Calculated properties

crystal & symmetry & case & method & computed band-gap energy [eV] & experiment \\
\hline
Sc2(SO4)(SeO3)2 & P21/c & no spin & r2SCAN+rVV10 & 4.73 & - \\
monoclinic Ba$_3$SrCa$_2$W$_2$O$_{12}$ & Pm & - & HSE06 hybrid DFT & 4.41 & - \\
monoclinic SnSeS & P2$_1$/c & - & DD-r2SCANH with spin-orbit coupling & 2.80 & SnSeS (alloy, P-3m1): band gap = 1.59 eV (nanostructure, diffuse reflectance) \\
tetragonal AsPO$_5$ & P4$_1$2$_1$2 & - & HSE06 hybrid DFT & 4.72 & - \\